Calculated properties

## LuZr2N3 (space group P-3m1)
vdW-DF-cx+U+SOC results
DOS near E_F (about ±0.2 eV): 0.257 states/eV per atom

## LaRh2GaGe (space group I4mm, #107)
LDA results
DOS near E_F (about ±0.2 eV): 0.494 states/eV per atom

## Pd2CuAl (space group I4/mmm, #139)
PBEsol results
DOS near E_F (about ±0.2 eV): 0.236 states/eV per atom
average Fermi velocity: 9.973 10⁵ m/s
G_Hill: 64.95 GPa
E_VRH: 174.2 GPa
elastic tensor component C11: 253.6 GPa
elastic tensor component C12: 135.1 GPa

## VMoS4 (space group Pm, #6), using the ZrMoS4 cell parameters
optB88-vdW results
DOS near E_F (about ±0.2 eV): 0.591 states/eV per atom

## CaRhSiN (space group P4/nmm, #129)
PBEsol results
DOS near E_F (about ±0.2 eV): 0.157 states/eV per atom
G_Hill: 60.50 GPa
E_VRH: 156.5 GPa
elastic tensor component C11: 164.9 GPa
elastic tensor component C12: 94.93 GPa
elastic tensor component C13: 97.22 GPa

## BaPtIn5 (space group P4/mmm)
r2SCAN results
DOS near E_F (about ±0.2 eV): 0.365 states/eV per atom

## YNi3Cu2 (space group P6/mmm, #191), biaxial ε_∥ = -0.75%, (0001) plane
HSE12s+SOC results
DOS near E_F (about ±0.2 eV): 0.377 states/eV per atom
E(ε) − E(0): 1.157 meV per atom
half-trace of the in-plane stress tensor (compression negative): -1.697 GPa

## LuNi2P2 (space group P-3m1)
PBEsol results
DOS near E_F (about ±0.2 eV): 0.741 states/eV per atom
direction-averaged Drude plasma frequency: 4.906 eV
free-carrier plasma energy in the ab plane: 4.994 eV
Drude plasma frequency for light polarized along c: 4.726 eV
bulk resistivity × MFP, directional mean: 10.24 10⁻¹⁶ Ω m²
ρ_0λ within the basal plane: 9.731 10⁻¹⁶ Ω m²

## TiMoSi (space group Fmmm, #69), using the ZrMoSi cell parameters
HSE06 results
DOS near E_F (about ±0.2 eV): 0.759 states/eV per atom

## Ga3In2Bi5 (space group I-4m2, #119), biaxial ε_∥ = +0.8%, (100) plane
PBEsol results
DOS near E_F (about ±0.2 eV): 0.134 states/eV per atom
E(ε) − E(0): 0.866 meV per atom
half-trace of the in-plane stress tensor (compression negative): 0.509 GPa

## Mn2Fe (space group C2/c, #15)
PBEsol+SOC results
DOS near E_F (about ±0.2 eV): 1.097 states/eV per atom

## hcp Co (space group P63/mmc)
PBEsol results
DOS near E_F (about ±0.2 eV): 0.845 states/eV per atom
spin polarization around the Fermi energy: -61.80 %
max. atomic spin moment m_s: 1.630 μB
expt.: ordered moment 1.71 μB (powder, for Co)

## Y3AuAl3Ge2 (space group P-62m, #189)
OFR2 results
DOS near E_F (about ±0.2 eV): 0.470 states/eV per atom

## Zr2As (space group I4/mmm)
HSE06 results
DOS near E_F (about ±0.2 eV): 0.487 states/eV per atom

## eta-AuSn4 (space group Ccce, #68), under biaxial strain of +1.6% in the (010) plane, other dimensions fixed
r2SCAN-L results
DOS near E_F (about ±0.2 eV): 0.463 states/eV per atom

## Nb2W3C2N3 (space group P-6m2, #187)
WC results
DOS near E_F (about ±0.2 eV): 0.260 states/eV per atom

## Sr3CaZn2 (space group P4/mmm)
BEEF-vdW results
DOS near E_F (about ±0.2 eV): 0.879 states/eV per atom

## InAl3N3Sb (space group Pm, #6)
TASK results
DOS near E_F (about ±0.2 eV): 0.159 states/eV per atom

## PdInAgCu (space group P4mm), on the lattice of PdAuAgCu
r2SCAN results
DOS near E_F (about ±0.2 eV): 0.330 states/eV per atom
direction-averaged Drude plasma frequency: 7.282 eV
free-carrier plasma energy in the ab plane: 7.456 eV
Drude plasma frequency for light polarized along c: 6.919 eV
bulk resistivity × MFP, directional mean: 9.346 10⁻¹⁶ Ω m²
ρ_0λ within the basal plane: 8.731 10⁻¹⁶ Ω m²

## Cu2GeTe3 (space group Imm2), -1.5% uniaxial strain along [001]
PBEsol results
DOS near E_F (about ±0.2 eV): 0.182 states/eV per atom
E(ε) − E(0): 0.709 meV per atom
σ (uniaxial, tension positive): -0.549 GPa

## FeAgNi (space group I4mm, #107), using the FeRhNi cell parameters
LDA results
DOS near E_F (about ±0.2 eV): 0.892 states/eV per atom
average Fermi velocity: 3.178 10⁵ m/s
spin polarization around the Fermi energy: -64.24 %
max. atomic spin moment m_s: 2.484 μB

## Sc3GeSe2 (space group Immm, #71), -1.5% axial strain in the [100] direction
r2SCAN results
DOS near E_F (about ±0.2 eV): 0.327 states/eV per atom
E(ε) − E(0): 1.837 meV per atom
σ (uniaxial, tension positive): -1.905 GPa

## Ca4Co (space group Pm-3m, #221)
r2SCAN results
DOS near E_F (about ±0.2 eV): 0.704 states/eV per atom

## RhCu2In (space group P4/mmm), +1.2% uniaxial strain along [001]
r2SCAN+D3(BJ)-ATM+SOC results
DOS near E_F (about ±0.2 eV): 0.224 states/eV per atom
average Fermi velocity: 7.133 10⁵ m/s
E(ε) − E(0): 0.888 meV per atom
σ (uniaxial, tension positive): 1.654 GPa

## SnGe5C2 (space group Cmm2, #35), at p = 2 GPa
PBEsol results
remark: doubtful: the cell's symmetry or starting geometry may have kept it from a lower structure
DOS near E_F (about ±0.2 eV): 0.210 states/eV per atom

## Ti4C2SiSn (space group P-6m2, #187)
PBEsol results
DOS near E_F (about ±0.2 eV): 0.400 states/eV per atom
G_Hill: 115.7 GPa
E_VRH: 280.2 GPa
elastic tensor component C11: 303.7 GPa
elastic tensor component C12: 77.91 GPa
elastic tensor component C13: 96.67 GPa

## Sc3ZrCu2 (space group P4/mmm, #123)
PBEsol results
DOS near E_F (about ±0.2 eV): 0.886 states/eV per atom
G_Hill: 44.03 GPa
E_VRH: 113.2 GPa
elastic tensor component C11: 140.9 GPa
elastic tensor component C12: 59.55 GPa
elastic tensor component C13: 65.39 GPa

## ScYPt2 (space group P4/mmm, #123)
optB88-vdW results
DOS near E_F (about ±0.2 eV): 0.617 states/eV per atom
average Fermi velocity: 6.213 10⁵ m/s

## B2 CoAl (space group Pm-3m), +3% shear strain between [001] and [110]
HSE06 results
DOS near E_F (about ±0.2 eV): 0.199 states/eV per atom
average Fermi velocity: 3.584 10⁵ m/s
E(ε) − E(0): 5.331 meV per atom
τ_shear: 5.141 GPa

## ScPtPdIn (space group F-43m), -3.6% biaxial strain in the (111) plane, other dimensions held
mBEEF results
DOS near E_F (about ±0.2 eV): 0.419 states/eV per atom
average Fermi velocity: 7.212 10⁵ m/s
E(ε) − E(0): 51.75 meV per atom
half-trace of the in-plane stress tensor (compression negative): -14.42 GPa

## V4N3 (space group I4/mmm, #139)
PBEsol results
DOS near E_F (about ±0.2 eV): 0.652 states/eV per atom

## Cr3Ge (space group Pm-3n), -2% biaxial strain in the (001) plane
HSE06 results
DOS near E_F (about ±0.2 eV): 0.528 states/eV per atom
E(ε) − E(0): 17.88 meV per atom
half-trace of the in-plane stress tensor (compression negative): -12.77 GPa